formula  symmetry  system  experiment  functional  remark  result
helvine (Mn4Be3Si3O12S)  -  -  volume = 12.14 Å³/atom (diffraction)  PBE  -  cell volume per atom 12 Å³ per atom
BiNaCs2Cl6  Fm-3m, #225  at the r2SCAN+rVV10 geometry  optical gap = 3.42 eV (UV-vis absorption)  r²SCAN+rVV10 with independent particles and HSE06's gap, where absorption reaches 1 per μm  by direct transitions alone, 0.18 eV above the indirect gap  calculated optical bandgap (Eg^opt) 4.87 eV
ScCo2  Fd-3m  -  -  LAK  -  net magnetic moment μ 0.9 Bohr magnetons per atom
FeB-type NiY  -  -  -  r²SCAN+D3  -  formation enthalpy -0.4 eV/atom
MnI2  P-3m1  -  formation enthalpy = -242.7 kJ/mol (298 K)  r2SCAN  -  formation enthalpy -0.8 eV/atom
A15 SnV3  -  -  -  BLYP  -  spin moment at the V site 0.00 μB
SiP2O7  Pa-3  -  -  r²SCANh  -  highest phonon frequency as q → 0 including the nonanalytic term 1381 cm-1
IrSi3  P6_3mc, #186  -  a = 4.35, c = 6.63 Å (hexagonal)  OFR2  -  lattice parameter a 4.734 Å; unit-cell edge length c 6.358 Å
calcite-type MnCO3  -  -  -  optB88-vdW  in its own antiferromagnetic order  net magnetic moment μ 0.0 Bohr magnetons per atom
inverse spinel Fe2MgO4  Imma, #74  -  -  revTPSS  in the model cell's axes, which needn't be the real crystal's  elastic constant C11 264 GPa; elastic constant C12 110 GPa; elastic constant C13 128 GPa; elastic constant C33 238 GPa; elastic constant C44 81.2 GPa; elastic constant C66 56.9 GPa
Ca4LaO10B3  Cm, #8  -  -  PBE0  -  orientation-averaged shear modulus G 41.7 GPa; orientation-averaged Young's modulus 110 GPa; isotropic Poisson's ratio 0.316; elastic constant C11 159 GPa; elastic constant C12 65.0 GPa; elastic constant C13 79.0 GPa
KClO4  Pnma  -  volume = 14.80 Å³/atom (120 K, diffraction)  PBE0  -  cell volume per atom 16 Å³ per atom
Ru2TiGe  Fm-3m  -  -  r²SCAN-L  -  cell volume per atom 14 Å³ per atom
Zn2P2S6  C2/m, #12  -  -  LDA  -  cell volume per atom 19 Å³ per atom
LuPd3  Pm-3m  -  a = 4.029 Å (diffraction)  B3LYP  -  lattice parameter a 4.129 Å
WCoBa2O6  Fm-3m, #225  -  saturation moment per atom = 0.21 μB (in a saturating field, 1.6 K, pulsed-field magnetization)  revPBE+D3  in its own antiferromagnetic order  net magnetic moment μ 0.0 Bohr magnetons per atom
InO3H3  R-3, #148  -  InO3H3 (Im-3): formation enthalpy = -895 kJ/mol, or -1.33 eV/atom (298 K)  r²SCAN+rVV10  -  formation enthalpy -1.4 eV/atom
OsSb2  Pnnm, #58  -  formation enthalpy = -22.2 kJ/mol (powder, high-temperature direct synthesis calorimetry)  SCAN  -  formation enthalpy 0.0 eV/atom
CrF2  P2_1/c, #14  -  -  HSEsol  in its own antiferromagnetic order  net magnetic moment μ 0.0 Bohr magnetons per atom
cubic perovskite ZnKF3  -  -  -  optB88-vdW  -  formation enthalpy -2.8 eV/atom
rocksalt PbSe  Fm-3m, #225  -  refractive index = 4.59 (at 3000 nm, average of several specimens, reflection)  B3LYP  of the electrons alone, at long wavelengths  refractive index n 3.82; birefringence magnitude 0.000
CdNa2Ge2Se6  Cc, #9  -  -  PBE0  -  calculated E_gap 3.1 eV
tetragonal KN3  -  -  -  B3LYP  -  calculated direct gap Eg^dir 5.78 eV
D022 Pt3V  -  -  Pt3V (phase not stated): ordered moment = 1 μB (for V, 1.7 K, atomically ordered)  r²SCAN0  -  spin moment at the V site 2.01 μB; spin moment at the Pt site 0.36 μB